Calculated properties

At the r²SCAN level, C5HfZr5 (Cm) shows an enthalpy of formation of -0.98 eV per atom.
At the r²SCAN+rVV10 level, ordered Mg0.2Zn0.8Te (I-4) (temperature: 300) shows a κL along the highest-κ direction at room temperature (r2SCAN, BTE) of 14.57 W/(m·K), an isotopically pure average lattice thermal conductivity at room temperature (r2SCAN, BTE) of 14.68 W/(m·K), a 4-phonon to total scattering rate ratio for heat-carrying modes (phonon BTE, r2SCAN, 300 K) of 20.2 %, a Λ50 at room temperature (phonon BTE, r2SCAN) of 478.7 nm, an aa component of the lattice thermal conductivity tensor at room temperature (BTE with r2SCAN force constants) of 14.57 W/(m·K) and a κL along b at room temperature (r2SCAN, phonon BTE) of 14.57 W/(m·K).
At the r²SCAN+rVV10 level, an In4S(3 1 0) slab (I4/m) shows a WF of 4.09 eV.
According to r²SCAN, C2InTi3 MAX phase has a fraction of the positive contribution to thermal expansion canceled by modes with negative Grüneisen parameters at room temperature (r2SCAN) of 0.00 % and a mean linear thermal expansion coefficient at room temperature within the full quasi-harmonic approximation (r2SCAN) of 7.2 ppm/K.
At the r²SCAN level, Ba3LiO21Ta3Ti5 (Cmc21) shows a Λ50 at room temperature (phonon BTE, r2SCAN) of 32.3 nm and a 4-phonon to total scattering rate ratio for heat-carrying modes (phonon BTE, r2SCAN, 300 K) of 9.7 %.
According to r²SCAN+U+rVV10, Br3KMn (Pnma) has a K0 of 25 GPa.
At the r²SCAN level, BaCuLaS3 (Pnma) shows a magnetic moment per atom of 0.00 μB per atom.
According to r²SCAN+rVV10, pyrite FeS2 has a magnetic moment per atom of 0.00 μB per atom.
At the HSE06 level, BaK2SnTe4 (P21212) (no spin) shows an enthalpy of formation of -1.10 eV per atom.
At the linear response in r²SCAN level, BaNi2P2 (I4/mmm) shows an electron-phonon coupling strength of 0.65.
At the r²SCAN level, Cd2Pt3 (P4/m) shows a vF (rms) of 5.59 10⁵ m/s, a plasma frequency ωp along a of 4.30 eV, an ωp,b of 4.30 eV and an unscreened plasma frequency along c of 4.64 eV.
According to HSEsol, ordered InTe0.5Se0.5 (R3m) has a computed VBM–CBM gap of 0.82 eV.
According to r²SCAN+U with the gap of HSE06, with independent particles, Mg2Ni2O9Ta2 (P-3c1) has an optical constant k of the film at 248 nm of 0.04 and a refractive index n of the film at 248 nm of 2.43.
According to DD-r²SCANH with spin-orbit coupling, O6PbSb2 (P-31m) has a computed VBM–CBM gap of 4.18 eV. As measured, it has a band gap of 3.54 eV (powder, UV-vis diffuse reflectance).
According to r²SCAN, β-BeO has a κL along the highest-κ direction at room temperature (r2SCAN, BTE) of 296.71 W/(m·K).
At the Boltzmann equation in r²SCAN level, MgInGaO4 (R3m) shows a relative coherence contribution to the lattice thermal conductivity at room temperature (BTE, r2SCAN) of 1.40 %, a highest-to-lowest directional ratio of lattice thermal conductivity κl at room temperature obtained by solving the BTE with r2SCAN force constants of 1.44, a minimum over directions of the lattice thermal conductivity κl at room temperature from r2SCAN Boltzmann transport of 15.95 W/(m·K), a ⟨Γ/ω⟩ (phonon BTE, r2SCAN, 300 K) of 1.36 %, an average lattice thermal conductivity at room temperature from the Boltzmann transport equation with r2SCAN of 20.61 W/(m·K) and a mean phonon thermal conductivity κph at room temperature and 20 nm grain size calculated with the r2SCAN functional of 6.08 W/(m·K).
According to Boltzmann equation in r²SCAN, Bi2SiO5 (Cmc21) has a relative coherence contribution to the lattice thermal conductivity at room temperature (BTE, r2SCAN) of 22.60 %, a highest-to-lowest directional ratio of lattice thermal conductivity κl at room temperature obtained by solving the BTE with r2SCAN force constants of 3.00, a minimum over directions of the lattice thermal conductivity κl at room temperature from r2SCAN Boltzmann transport of 1.07 W/(m·K), a ⟨Γ/ω⟩ (phonon BTE, r2SCAN, 300 K) of 4.15 % and an orientationally averaged κ_lat at room temperature from r2SCAN of 2.01 W/(m·K).
At the r²SCAN+rVV10 level, CuO4P (C2/c) shows a crystal density of 3.67 g/cc, an energy relative to competing phases of 84 meV per atom and a cohesive energy of 4.77 eV per atom.
At the r²SCAN level, the (102) surface of SrNi2P2 (Immm) (no spin) shows a surface formation energy of 0.88 J/m2.
At the r²SCAN level, N2NbTi (P4/mmm) shows a plasma energy (minimum over polarisation directions) of 9.13 eV, a ratio of the two largest principal plasma energies (smaller/larger) of 1, an α_sol (flat surface) of 14 %, a light transmittance τv of a layer of thickness 10 nm under daylight illumination of 51 %, a −ε1/ε2 at 633 nm of 4.89 and a reflectivity R(λ = 633 nm) of 91 %.
At the r²SCAN+rVV10 level, a GaSr2(1 0 1) slab (Pnma) shows a surface formation energy of 0.64 J/m2.
According to r²SCAN0, Ba2CuO4Sc (P4/mmm) has a high-frequency relative permittivity of 3.89, a lowest Γ-point optical vibrational wavenumber of 82 cm-1 and a highest phonon frequency at Γ with the non-analytical term correction of 745 cm-1.
According to r²SCAN, AlGeTe3 (P-31m) has a high-frequency relative permittivity of 10.32.
According to r²SCAN, rutile-type F2Pd has a Λ50 at room temperature (phonon BTE, r2SCAN) of 24.8 nm, a 4-phonon to total scattering rate ratio for heat-carrying modes (phonon BTE, r2SCAN, 300 K) of 13.3 % and a κL(isotopically pure)/κL(natural) − 1 (r2SCAN, 300 K) of 1.14 %.
According to r²SCAN, a BFe5Ge2(3 1 0) slab (I4/mcm) has a surface formation energy of 1.59 J/m2.
At the r²SCANh level, monoclinic Cu2SiS3 (Cc) shows a computed direct gap Eg^dir of 2.40 eV, a crystal density of 3.98 g/cc and an energy relative to competing phases of -15 meV per atom. Experimentally, Cu2SiS3 (Cc) has a band gap of 2.56 eV (powder) and a density of 3.63 g/cm³ (low-temperature).
At the r²SCANh level, Cd2MgS3 (Cmc21) shows a volume of 24.3 Å³/atom.
At the r²SCAN level, Ca9O2Sn3 (P-3m1) shows a κL along the highest-κ direction at room temperature (r2SCAN, BTE) of 4.35 W/(m·K).
At the r²SCAN level, BeO3Zn2 (Imm2) shows a crystal density of 5.23 g/cc, an energy relative to competing phases of 63 meV per atom and a cohesive energy of 4.54 eV per atom.
At the r²SCAN level, LiO2Sc (I41/amd) shows a crystal density of 3.44 g/cc, an energy relative to competing phases of -67 meV per atom and a cohesive energy of 6.07 eV per atom.
At the r²SCAN level, a Ba3P2S8(10-11) slab (P-3m1) shows an ionization potential of 5.41 eV.
According to r²SCAN, a BPbSc3(3 1 0) slab (Pm-3m) has a WF of 3.30 eV.